Computed values

[non-SCC DFTB (tight binding)] SiO2 (space group Ima2, no. 46), -1.2% biaxial strain in the (001) plane: mean atomic volume = 16.3 Å³/atom; vs lab value: unstrained SiO2 (P3121): volume = 12.58 Å³/atom (diffraction)
[GGA-PBE] Si4Ge3C (space group Pm, no. 6): formation energy from the elements = 0.30 eV/atom
[GGA-PBEsol] La2ScAlO6 (space group P4/mmm, no. 123), at 3 GPa: a = 3.908 angstrom, c-axis lattice parameter = 7.686 angstrom, volumetric mass density = 6.306 g cm⁻³, average distance from each atom to its closest neighbor = 2.058 angstrom, mean Sc-site bond distance (CN = 6) = 1.982 angstrom
[r2SCAN+rVV10] NbS2 (space group P-3m1): softest optical mode frequency at q = 0 (negative if unstable) = 218.0 1/cm
[PET-OMat-S (machine-learned potential)] ordered InP0.6As0.4 (space group R3m, no. 160): arithmetic mean of the Voigt and Reuss shear moduli = 28.61 GPa, aggregate Young's modulus Y (VRH) = 72.79 GPa, elastic stiffness constant C11 = 97.08 GPa, elastic stiffness constant C12 = 34.71 GPa, elastic stiffness constant C13 = 27.73 GPa, elastic stiffness constant C33 = 104.7 GPa
[GGA-PBEsol] smithsonite (ZnCO3) (space group R-3c, no. 167), +1.5% biaxial strain in the (0001) plane: softest optical mode frequency at q = 0 (negative if unstable) = 144.4 1/cm, mean high-frequency relative permittivity = 3.498, orientationally averaged refractive index in the long-wavelength limit = 1.870, optical birefringence (extraordinary minus ordinary) = -0.270; vs lab value: unstrained ZnCO3 (R-3c): refractive index = 1.7; unstrained ZnCO3 (smithsonite, R-3c): size of the birefringence = 0.23 (at 589 nm)
[PBE+D3(BJ)] VMoSSe3 (space group P3m1, no. 156): mean atomic volume = 18.8 Å³/atom
[SevenNet-0 (machine-learned potential)] RuNiGeSi (space group Pm, no. 6): bulk modulus K = 166 GPa